C15 Al₂Yb | OFR2 | lattice parameter along the a axis: 7.772 Å; vs observed: a = 7.884 Å (powder XRD)
3C-SiC in F4̄3m | HSE06 | static relative permittivity: 9.6; vs observed: static permittivity 10 (3C)
In₂Zn₂S₅ in R3m | HSE06 | E_form: -0.73 eV per atom
α-GaAsO₄ | PBE0 | calculated Eg^dir: 6.30 eV
spessartine garnet Al₂Mn₃Si₃O₁₂ | PET-OMat, Reuss's bound at 300 K, on a structure that the potential relaxed and DFT didn't | bulk modulus B0: 152 GPa; vs observed: bulk modulus 170 GPa (spessartine, powder, 298 K, Birch fit with B' fixed at 5, high-pressure X-ray diffraction)
fluorite-type PrH₂ | BLYP | lattice parameter along the a axis: 5.629 Å; vs observed: a = 5.51 Å (fluorite, 298 K)
orthorhombic Sb₂S₃ | BLYP (remark: it relaxed far from the starting structure; without LO-TO splitting) | ω_max(Γ): 327 cm^-1
Ba₅B₃O₉F in Pnma | LAK | calculated bandgap: 4.36 eV; vs observed: optical gap 5.42 eV (orthorhombic, Sr5(BO3)3F type, single crystal, 80 K, optical absorption)
alpha-AlO₂H | vdW-DF-cx | bulk modulus B0: 157 GPa; vs observed: bulk modulus 145.3 GPa (ultrasonics by Haussühl)
C15 Fe₂Zr | PBE | E_form: -0.30 eV per atom; vs observed: formation enthalpy -75 kJ/mol
alpha-Co in P6₃/mmc | rev-vdW-DF2 | magnetization M: 1.57 Bohr magnetons per atom; vs observed: saturation moment per atom 1.7 μB (hcp)
Cr₅TlSe₈ in C2/m | r2SCAN | cell volume per atom: 21.8 A^3/atom; vs observed: volume 20.76 Å³/atom (diffraction)